Computed values

Compound & Symmetry & Case & experimental value & Theory & Remark & Result \\
\hline
NbTcN & P4/nmm & no spin & - & r²SCAN & - & density 9.44 g/cm³; cohesive energy 6.70 eV/atom; states at Fermi level 0.467 per eV per atom \\
Cu6Gd2Ir6Zn5 & R-3m, No. 166 & - & - & r²SCAN & - & bulk modulus 158 GPa \\
CFO3Rb3 & R-3c, No. 167 & - & - & r2SCAN+rVV10 & - & formation energy -2.17 eV per atom \\
Li2MnO2 & P-3m1, No. 164 & - & - & HSE & - & computed least direct gap 4.44 eV \\
PbFe2O4 & I-4 & - & - & r2SCAN+U & - & density 5.52 g/cm³; energy above competing phases 122 meV/atom \\
AsBaP6Tl & P21/m, No. 11 & - & - & HSE & - & computed least direct gap 2.00 eV \\
Cu3KNa2Te3 & P-6m2, No. 187 & - & - & r²SCAN & - & formation energy -0.63 eV per atom \\
Fe2CrO4 & Imma & - & - & r2SCAN+U & - & energy above competing phases 12 meV/atom \\
BaH8Ru & I-4m2, No. 119 & - & - & r²SCAN & - & energy above competing phases -27 meV/atom \\
Ni5V2O12 & P-1 & - & - & HSE & - & computed band gap 2.26 eV \\
BiMn3Rh4 & I4/mmm, No. 139 & - & - & r2SCAN+rVV10 & - & largest atomic moment 4.03 μB; magnetisation 1.37 T; size of the spin polarisation at Fermi level 70 %; lead of parallel spins over the best other order 24 meV per magnetic atom \\
MnO5Se2 & C2/c, No. 15 & - & - & r2SCAN+U & - & magnetic moment 0.00 μB per atom \\
Au3Cs7Sn4 & P-43m, No. 215 & - & - & GGA-PBE & - & density 4.27 g/cm³; cohesive energy 2.12 eV/atom \\
Ba2BiI & R-3m, No. 166 & - & - & r2SCAN+rVV10 & - & density 5.50 g/cm³; energy above competing phases -15 meV/atom; cohesive energy 3.70 eV/atom \\
Cs2LiRbSn4 & Cmcm, No. 63 & - & - & r²SCAN & - & formation energy -0.38 eV per atom \\
cobaltite (AsCoS) & - & - & volume = 14.51 Å³/atom (diffraction) & GGA-PBE & - & volume 14.5 Å³ per atom \\
Ba3LaCu3O8 & I4mm & - & - & r²SCAN & - & formation energy -2.09 eV per atom \\
LiO2Yb & I41/amd, No. 141 & - & - & r²SCAN & - & density 7.34 g/cm³; energy above competing phases 16 meV/atom; cohesive energy 5.23 eV/atom \\
Cl4S & P-1, No. 2 & - & - & r2SCAN+D4 & - & static dielectric constant 8.5 \\
MgPuO2(OH)4·2H2O & I4, No. 79 & - & - & HSE & - & magnetic moment 0.11 μB per atom \\
MgNiSnZn & F-43m, No. 216 & - & - & r²SCAN & - & formation energy 0.02 eV per atom \\
CaNb2O6 & Pmc21, No. 26 & - & CaNb2O6 (orthorhombic, Pbcn): density = 4.78 g/cm³ (single crystal, X-ray density, X-ray diffraction) & r²SCAN & - & density 4.58 g/cm³; energy above competing phases 37 meV/atom; cohesive energy 6.65 eV/atom \\
BaCs2Ge4 & P3m1, No. 156 & - & - & HSE & - & computed least direct gap 1.06 eV \\
B2CoMn & Pmn21, No. 31 & - & Co0.5Mn0.5B (alloy, Pnma): saturation moment per atom = 0.4245 μB (VSM) & r²SCAN & the magnetic order is undecided & magnetic moment 0.00 μB per atom \\
Br5K2Pd & P4/mmm, No. 123 & - & - & TASK & - & computed excess of the least direct gap over the band gap in TASK 0.01 eV \\
AgLi3O2 & Iba2, No. 45 & - & - & r²SCAN & - & density 4.22 g/cm³; energy above competing phases 62 meV/atom; cohesive energy 3.70 eV/atom \\
CuGaLiSc & F-43m, No. 216 & - & - & r²SCAN & - & computed least direct gap 0.72 eV \\
CoFe3Zr2 & R-3m, No. 166 & - & - & r²SCAN & - & formation energy -0.20 eV per atom \\
CuTcTi2 & Fm-3m, No. 225 & - & - & r²SCAN & - & shear modulus 59 GPa; Young's modulus 160 GPa \\
GeIr2SiSr & P4/nmm, No. 129 & treated as non-magnetic & - & r²SCAN & - & density 10.34 g/cm³; cohesive energy 5.76 eV/atom; states at Fermi level 0.25 per eV per atom \\
grattarolaite (Fe3O7P) & - & - & - & GGA-PBE & - & magnetic moment 0.00 μB per atom \\
Br2Cs2GeI4 & I4/mmm, No. 139 & - & - & r2SCAN+rVV10 & - & formation energy -1.05 eV per atom \\